Calculated properties

| Compound | Symmetry | expt. | Functional | Result |
|---|---|---|---|---|
| BaZnF4 | Pnma | - | r²SCAN | EFG V_zz (Ba) -8.40 ×10²¹ V/m²; η of the EFG at Ba 0.90; unsigned quadrupole coupling constant (QCC) of Ba 47.9 MHz; maximum barium nuclear quadrupole resonance (NQR) frequency 27.0 MHz; EFG V_zz (Zn) -4.15 ×10²¹ V/m²; η of the EFG at Zn 0.94 |
| TiNb2O7 | P1 | - | r²SCAN | mean Ti Bader volume 7.2 Å³; mean Nb Bader volume 9.4 Å³; mean O Bader volume 14.9 Å³ |
| Eu5SiO4Cl6 | C2/c | volume = 21.33 Å³/atom (diffraction) | r²SCAN | volume per atom 21.0 A^3/atom |
| Fe4RuRh15 | P4/mmm | - | r²SCAN | closest Fe–Rh contact distance 2.64 Å; shortest Rh–Rh distance 2.67 Å; closest Ru–Rh contact distance 2.67 Å |
| MoZn | P2_1/m | - | r²SCAN | ε_2 at 3 eV excluding the intraband (Drude) term 24; ε_2 at 5 eV excluding the intraband (Drude) term 11 |
| LuYO2(O2) | Cm | - | r²SCAN | B/G 2.41; longitudinal sound velocity v_L 5.94 km/s; transverse sound velocity 3.07 km/s; Debye sound velocity v_D 3.44 km/s; Debye temperature θ_D 441 K; minimum lattice contribution to the thermal conductivity 1.2 W m⁻¹ K⁻¹ |
| Y6CuSe5 | C2/m | - | r²SCAN | ρ × λ (worst axis) 41.6 ×10⁻¹⁶ Ω m² |
| Sr3Pd2Bi3 | Cmcm | - | r2SCAN+rVV10 | mean Sr Bader volume 20.7 Å³; mean Pd Bader volume 27.2 Å³; mean Bi Bader volume 37.2 Å³ |
| TiMo3B4 | Amm2 | - | r²SCAN | C44 224 GPa; C55 199 GPa; C66 256 GPa |
| TaGaAl2 | I4/mmm | - | r²SCAN | unsigned quadrupole coupling constant (QCC) of Ga 52.9 MHz; maximum gallium nuclear quadrupole resonance (NQR) frequency 26.5 MHz; EFG V_zz (Al) -0.44 ×10²¹ V/m²; η of the EFG at Al 0.00; unsigned quadrupole coupling constant (QCC) of Al 1.56 MHz; maximum aluminum nuclear quadrupole resonance (NQR) frequency 0.467 MHz |
| CrPt9Zn2 | P4/mmm | - | r²SCAN | logarithmic derivative of the magnetic moment with respect to volume 1.04; bulk modulus B 235 GPa |
| CuFe2Rh3S8 | R3m | - | r²SCAN | average net Bader charge per Cu atom 0.60 e; average net Bader charge per Fe atom 1.19 e; average net Bader charge per Rh atom 0.63 e; average net Bader charge per S atom -0.61 e |
| Mg3Rh2 | P4/mbm | - | r²SCAN | Rh 4d projected DOS at the Fermi level (states/eV per Rh atom) 0.27 |
| RuOF2 | P2_1 | - | HSE06 | maximum absolute local magnetic moment on Ru (atomic-sphere integration) 0.91 μ_B |
| Ba2NiOsO6 | Fm-3m | - | r2SCAN+U | 2p orbital population per O atom (occupied states) 5.1; mean energy of the filled oxygen 2p states measured from the Fermi level -3.58 eV |
| SrYbZn2O2S2 | P3m1 | - | HSE06 | computed E_g (direct) 1.12 eV; computed electronic band gap E_g with SOC included 0.42 eV; computed direct band gap with SOC 0.59 eV |
| LaPtCuSn2 | I-4m2 | - | r²SCAN | closest Cu–Sn contact distance 2.62 Å; closest Pt–Sn contact distance 2.62 Å; closest La–Sn contact distance 3.52 Å |
| K2Nd2PaSe6 | C2/m | - | r2SCAN+rVV10 | electron DOS effective mass 1.2 m_0; effective density of states in the conduction band at room temperature 3.2e+19 cm⁻³; energy of the next same-spin conduction band above the lowest conduction band 0.03 eV; energy of the opposite-spin conduction band minimum above the CBM 0.08 eV; density of states effective mass of holes 12 m_0; effective density of states for holes at room temperature 1e+21 cm⁻³ |
| luberoite (Pt5Se4) | - | - | r²SCAN | plasma frequency 3.24 eV; RMS Fermi velocity 4.84 ×10⁵ m/s; ρ_0 × λ 24.8 ×10⁻¹⁶ Ω m²; smallest intraband plasma frequency 2.80 eV; maximum Drude plasma frequency 3.48 eV; ρ × λ (best axis) 22.4 ×10⁻¹⁶ Ω m² |
| C5H18CeClO10 | P-1 | - | r2SCAN+rVV10 | separation of the two highest valence bands in the VBM spin channel 0.01 eV |
| C8H5BrN4 | P2_1/c | - | r2SCAN+rVV10 | electron effective mass 6.80 m_0 |
| Zn2GaSbO6 | R3 | - | r2SCAN shifted to the HSE06 gap | photon energy hν at the 1 per micron onset of direct absorption 4.04 eV; computed absorption onset relative to the band gap 0.61 eV; photon energy hν at the 10 per micron onset of direct absorption 4.73 eV; α_direct at λ = 589 nm 0.00 per μm; ideal solar cell efficiency η (thickness L = 0.5 μm, direct absorption) 0.3 % |
| Cs2Am(AsO4)2 | I4_1/amd | - | r²SCAN | energy above the convex hull 36 meV/atom; cohesive energy 4.44 eV/atom; density 5.46 g cm⁻³; formation energy per atom including spin-orbit coupling -1.997 eV/atom |
| Sr2ScPt3As4 | P-4m2 | - | r²SCAN | ε_2 at 0.5 eV excluding the intraband (Drude) term 47; ε_2 at 0.75 eV excluding the intraband (Drude) term 28; ε_2 at 1 eV excluding the intraband (Drude) term 16; ε_2 at 1.25 eV excluding the intraband (Drude) term 12; ε_2 at 1.5 eV excluding the intraband (Drude) term 10; ε_2 at 2 eV excluding the intraband (Drude) term 9.8 |